Computed values

Formula; Space group; measured; Functional; Average volume per atom [A^3/atom]
calcium oxide CaO; #194; CaO (Fm-3m): volume 13.94 Å³/atom (298 K, diffraction); r²SCAN; 14
Zr-In compound Zr2In; #194; -; r²SCAN; 22
thallium zinc selenide Tl2Zn3Se4; #115; -; r2SCAN+rVV10; 25
indium tin telluride In12Sn5Te12; #217; -; r2SCAN+rVV10; 36
calcium manganese oxide CaMnO2; #166; -; r²SCAN; 12
Bi2OSe2; #129; -; r2SCAN+rVV10; 24
Cu2LiSbS4; #121; -; HSE06+D3; 19
aluminum vanadium oxide Al3VO6; #146; -; SCAN; 9
iron tungsten nitride FeWN2; #186; -; r²SCAN; 10
TcSi23O48; #5; -; PBE0; 13
NiAs-type PtSb; -; volume 20.10 Å³/atom (diffraction); r²SCAN; 21
Ti18Mo6N23; Pmmm; -; r²SCAN; 10
SnGaS3Cl; #148; -; r2SCAN+rVV10; 25
Fe-Co-Al compound FeCo4Al; #12; -; r²SCAN; 11
strontium bismuth sulfide Sr5Bi2S8; #12; -; HSE06+D3; 27
cerium thorium oxide CeThO4; #123; -; PBEsol; 14